| Formula | Space group | System | Theory | Result | measured |
|---|---|---|---|---|---|
| Sc3GaN4 | R-3m, No. 166 | uniaxial strain ∥ [11-20]: +0.75% | GGA-PBEsol | calculated energy gap 0.25 eV | - |
| MgCdS2 | P3m1 | +1.5% uniaxial strain along [11-20] | GGA-PBE | mean atomic volume 24.6 Å³/atom | - |
| Al6PAs2Sb3 | Pm, No. 6 | - | GGA-PBEsol | ΔHf -0.26 eV/atom | - |
| KTlI2 | P4/mmm | - | r²SCAN | calculated min. direct gap 3.326 eV | - |
| SiSn | Pmma, No. 51 | - | LDA | mean atomic volume 26.1 Å³/atom | - |
| Ge3Si | P-6m2 | -1.5% uniaxial strain along [0001] | GFN1-xTB (tight binding) | strain energy Es 1.946 meV per atom; tension-positive uniaxial stress -1.761 GPa | - |
| Ba3O2Se | I4/mmm | - | MACE-MPA-0 (machine-learned potential) | ΔHf -2.21 eV/atom | - |
| nitratine (NaNO3) | R-3c | +2.4% biaxial strain in the (0001) plane | GGA-PBEsol | frequency of the lowest Γ-point optical mode (negative values denote imaginary frequencies) 71.83 cm-1; mean high-frequency relative permittivity 2.269; long-wavelength index of refraction (isotropic average) 1.506; birefringence (ne − no) -0.231 | unstrained NaNO3 (R-3c): size of the birefringence 0.25 (single crystal, green light, optically negative); unstrained NaNO3 (nitratine, R-3c): refractive index 1.5 (at 589 nm, mean refractive index) |
| GeBi3SbTe7 | P3m1, No. 156 | (0001) in-plane biaxial strain of -2.25%, no out-of-plane cell relaxation | LDA | reciprocal of the direction-averaged inverse hole effective mass 0.051 m_0 | - |
| cubic Rb3Bi | - | - | LDA | mean atomic volume 41.0 Å³/atom | - |
| Au5Ag6Al3 | P3m1, No. 156 | - | SevenNet-0 (machine-learned potential) | frequency of the lowest Γ-point optical mode (negative values denote imaginary frequencies) 11.39 cm-1 | - |
| NbN | P-62m, No. 189 | - | PW91 | mean atomic volume 11.6 Å³/atom | NbN (Fm-3m): volume 10.52 Å³/atom (diffraction) |
| PdAuAg2 | Pmm2 | - | EAM (force field) | Hill shear modulus 38.08 GPa; Young's modulus (Voigt–Reuss–Hill average) 104.9 GPa; ν_VRH 0.377; polycrystalline longitudinal sound velocity 3.817 km s⁻¹; polycrystalline shear wave velocity 1.697 km s⁻¹; Debye temperature from elastic constants 224.9 K | - |
| HfWN2 | P-6, No. 174 | - | r²SCAN | near-Fermi-level density of states (DOS, window half-width ≈ 0.4 eV) 0.146 states/eV per atom | - |
| Y2SbTe2S | P-3m1, No. 164 | - | SCAN | calculated energy gap 0.00 eV | - |
| PbBr2 | R-3m, No. 166 | - | rVV10 | mass density 5.691 g/cm^3; avg. NN distance rNN 3.083 Å; cell length a 4.472 Å; unit cell dimension c 18.55 Å; mean distance d_avg of the 3 nearest atoms from the Br site 3.083 Å | PbBr2 (orthorhombic, Pnma): density 6.69 g/cm³ (298 K) |